formula  space group  experimental value  functional  result
Heusler Ni₂SnZr  -  -  PBEsol  formation energy per atom -0.55 eV atom⁻¹
D023 hafnium trialuminide  -  a = 3.988, c = 17.157 Å (diffraction)  r2SCAN  lattice parameter a 3.979 Å; length of lattice vector c 17.090 Å
1T-zirconium disulfide  P3̄m1  -  OFR2  volume per atom 23.1 Å³ per atom
Heusler GaMnRu₂  -  -  PBEsol  formation energy per atom -0.22 eV atom⁻¹
phenakite (beryllium silicate)  -  a = 12.472, c = 8.252 Å (phenacite, 298 K, X-ray diffraction)  BEEF-vdW  lattice parameter a 12.603 Å; length of lattice vector c 8.341 Å
A15-type GeV₃  -  volume 13.69 Å³/atom (diffraction)  SCAN  volume per atom 13.1 Å³ per atom
NaMgF3  Pnma  volume 11.31 Å³/atom (diffraction)  r2SCANh  volume per atom 11.0 Å³ per atom
CdSe₄SnTl₂  I4̄2m  -  HSE06+D3  formation energy per atom -0.54 eV atom⁻¹
AgAsSe2  R-3m  a = 3.915, c = 20.376 Å (diffraction)  HSEsol  lattice parameter a 3.848 Å; length of lattice vector c 19.339 Å
KSbSe₂  P1̄  -  r2SCAN0  formation energy per atom -0.84 eV atom⁻¹
TiBe12  I4/mmm  -  HSE06+D3  volume per atom 8.0 Å³ per atom
γ-Ag2WO4  Fd-3m  -  r2SCAN  cohesive energy 4.98 eV atom⁻¹